Y2InGaO6 [P-6m2], at a pressure of 6 GPa by GGA-PBEsol => hole mass (harmonic mean over directions) 1.112 m_e
In3GaAl2Sb6 [P3m1] by PET-OMAD-S (machine-learned potential) => lowest optical phonon at the zone centre (negative if imaginary) 25.07 cm⁻¹
rock-salt MgSe [Fm-3m], +1.2% biaxial strain in the (111) plane by GGA-PBEsol => mean electronic relative permittivity 6.656, long-wavelength refractive index (mean over directions) 2.580, birefringence (extraordinary less ordinary index) -0.004 [expt.: unstrained MgSe (rock salt, Fm-3m): electronic permittivity 5.9, refractive index 2.44 (at 589 nm)]
PtNiSi2 [P21], +2% biaxial strain in the (001) plane by GGA-PBEsol (remark: doubtful) => energy relative to the unstrained cell 6.602 meV/atom
GaBP2 [P3m1], -0.8% (0001) biaxial strain by LDA => calculated band gap 0.1 eV
niobium disulphide (NbS2), isolated sheet, +3% in-plane uniaxial strain perpendicular to the shortest lattice vector, other dimensions fixed by GGA-PBE => work function 6.1 eV
BaSnHf2O6 [Pmm2], +1.6% (001) biaxial strain by r²SCAN => volume 15 Å³ per atom
HgPbSTe [R3m] by PET-OMAD-S (machine-learned potential) => formation energy -0.1 eV per atom
InB3N2P2 [P-6m2] by rVV10 (remark: doubtful: it includes the strain energy of another functional's geometry) => formation energy 0.5 eV per atom
Ba3Cr2MnO9 [C2] by PBE+U => lattice constant a 9.925 Å, lattice constant b 5.770 Å, lattice constant c 7.797 Å, β of the conventional cell 114.2 °
double perovskite Bi2CrFeO6 by PBE+U => net magnetic moment 0.0 μB per atom
Ta3NbC4 [Cmmm], +1% (001) biaxial strain by MACE-MPA-0 (machine-learned potential) => energy relative to the unstrained cell 4.718 meV/atom, mean in-plane stress, positive in tension 6.620 GPa
HfNbTi2O8 [Pmmm], -3.6% (001) biaxial strain by optB88-vdW => calculated band gap 0.0 eV
carbon (C), isolated sheet, +1.2% in-plane biaxial strain by GGA-PBE (remark: doubtful) => work function 4.3 eV
TaVN2 [P-6] by PET-OMAD-S (machine-learned potential) => volume 10 Å³ per atom
AgAu3S8 [Amm2] by rev-vdW-DF2 => density of states within about 0.4 eV of the Fermi level 0.321 states/eV per atom
Nd2NiO4 [I4/mmm] by HSE06 (remark: not the ground state) => net magnetic moment 1.1 μB per atom
Ga4SbP3As2 [Cm], -2% (001) biaxial strain by GGA-PBEsol => lattice constant a 12.49 Å, lattice constant b 3.870 Å, lattice constant c 10.36 Å, density 4.817 g/cm³, mean distance to the nearest neighbour 2.397 Å, shortest distance from Ga to its first shell of neighbours 2.329 Å
IrMoO5 [Amm2], +2.4% (001) biaxial strain by rSCAN => density of states within about 0.2 eV of the Fermi level 0.280 states/eV per atom
NiS3 [Pmmm] by PET-OMat-S (machine-learned potential) => shear modulus (Hill average) 42.31 GPa, Young's modulus (Hill average) 112.6 GPa, Poisson's ratio (Hill average) 0.330, longitudinal speed of sound in a polycrystal 6.141 km/s, transverse speed of sound in a polycrystal 3.090 km/s, elastic Debye temperature 423.0 K
CuCrO2 [C2/m] by GGA-PBEsol => calculated band gap 1.2 eV [expt.: CuCrO2 (R-3m): band gap 3.2 eV]
LiNbO3-type lithium metatantalate, +0.5% (0001) biaxial strain by GGA-PBE => calculated smallest direct gap 3.714 eV [expt.: unstrained LiTaO3 (R3c): smallest direct gap 4.9 eV (298 K)]
lanthanum orthoniobate (LaNbO4) [P-4m2] by WC => hole mass (harmonic mean over directions) 7.180 m_e
In2GaSb2P [Imm2] by GGA-PBEsol => volume 29 Å³ per atom
zinc-blende tin(II) sulfide by CHGNet 0.3.0 (machine-learned potential) => volume 34 Å³ per atom [expt.: SnS (Pnma): volume 24.54 Å³/atom (diffraction)]
In3NAs2 [I-4m2] by GGA-PBEsol => density 6.044 g/cm³, mean distance to the nearest neighbour 2.430 Å, lattice constant a 4.058 Å, lattice constant c 16.96 Å, mean distance from the In site to its first shell of neighbours 2.430 Å
Ca2PbSn5 [Pmmm], under +1.5% shear between [100] and [001] by GGA-PBEsol => density of states within about 0.2 eV of the Fermi level 0.367 states/eV per atom, shear stress 0.487 GPa
TiTa2 [Fd-3m] by GGA-PBEsol => volume 18 Å³ per atom
ScTaTi4 [F-43m], at the lattice parameters of ScTaV4 by GGA-PBE => net magnetic moment 0.6 μB per atom
Ba2OBr2 [Ibam] by LDA (remark: without LO-TO splitting) => highest zone-center phonon frequency 419 cm⁻¹
GaAlN2 [Pm] by HSE06 (remark: doubtful: the result may owe much to the strain of another method's geometry) => calculated band gap 4.5 eV
BC2N [Pmm2], -0.75% biaxial strain in the (100) plane by GGA-PBE => longest distance from C to its first shell of neighbours 1.579 Å, strain normal to the (100) plane 0.130 %